First-principles data

Crystal & Space group & System & experiment & Theory & Atomic volume [Å^3/atom] \\
\hline
Na3Cu2FeO6 & C2/m & - & - & r²SCAN+U & 10.2 \\
ordered Cd$_{0.25}$Zn$_{0.75}$Te & No. 160 & - & - & r²SCAN+rVV10 & 29.7 \\
BaZnAsF & No. 129 & - & - & r²SCANh & 21.4 \\
V6GaBi & Pm-3 & - & - & r²SCAN & 15.4 \\
SrPb31Se32 & Pm-3m & no spin & - & r²SCAN+rVV10 & 29.0 \\
LaHgGa & No. 186 & - & - & r²SCAN & 25.2 \\
AlB2-type ThNi$_2$ & - & - & volume 17.34 Å³/atom (diffraction) & r²SCAN & 18.1 \\
B2 RuGa & Pm-3m & - & volume 13.64 Å³/atom (diffraction) & r²SCAN & 13.5 \\
BaTeO$_4$ & No. 14 & - & volume 16.71 Å³/atom (295 K, diffraction) & r²SCAN & 16.9 \\
TiIr$_4$ & No. 12 & without spin polarization & - & r²SCAN & 14.4 \\
CaMn$_2$Ge$_2$ & No. 139 & - & volume 18.92 Å³/atom (diffraction) & r²SCAN & 18.9 \\
Na$_2$SrI$_4$ & No. 65 & - & - & r²SCAN+rVV10 & 38.3 \\
CaSiF6 & R-3 & - & - & r²SCAN & 13.5 \\
La2Ni2In & P4/mbm & - & - & r²SCAN & 22.6 \\
CaSn$_4$Te$_5$ & No. 166 & - & - & optB86b-vdW & 32.3 \\
Heusler Ru$_2$NbGa & No. 225 & - & - & r²SCAN & 14.6 \\
ZnGeO$_3$ & No. 15 & - & - & r²SCAN & 11.2 \\
CuGa$_2$AsTe$_2$ & No. 119 & - & - & HSE06 & 26.0 \\
PdB$_{12}$S$_{11}$O$_{54}$ & No. 1 & - & - & r²SCAN+rVV10 & 10.6 \\
half-Heusler LiZnN & - & - & volume 9.67 Å³/atom (diffraction) & HSE06 & 9.6 \\
Ba$_2$La$_3$Si$_7$ & No. 63 & - & - & r²SCAN & 25.6 \\
Ba$_2$Ru$_3$O$_8$ & No. 12 & - & - & r²SCAN & 15.0 \\
Ti$_7$Se & No. 225 & - & - & r²SCAN & 16.6 \\
TbAl$_2$Si$_2$ & No. 164 & - & volume 20.00 Å³/atom (diffraction) & r²SCAN & 20.0 \\
Mg$_4$VO$_5$ & No. 87 & - & - & r²SCAN+rVV10 & 9.3 \\
Sr7ZnAl12O24Se2 & R3m & - & - & HSE06 & 17.0 \\
NiCuAl & No. 156 & - & - & r²SCAN & 11.7 \\
Ti$_4$Zn$_3$Ga & No. 47 & without spin polarization & - & r²SCAN & 15.2 \\
Cs$_2$(OH)Cl & No. 11 & - & - & r²SCAN+rVV10 & 27.3 \\
Ba$_2$S$_3$ & No. 109 & - & - & vdW-DF-cx & 27.7 \\
Zr$_5$S$_2$ & No. 15 & - & - & r²SCAN & 19.7 \\
La$_{36}$TaW$_5$O$_{72}$ & No. 2 & - & - & r²SCAN & 16.0 \\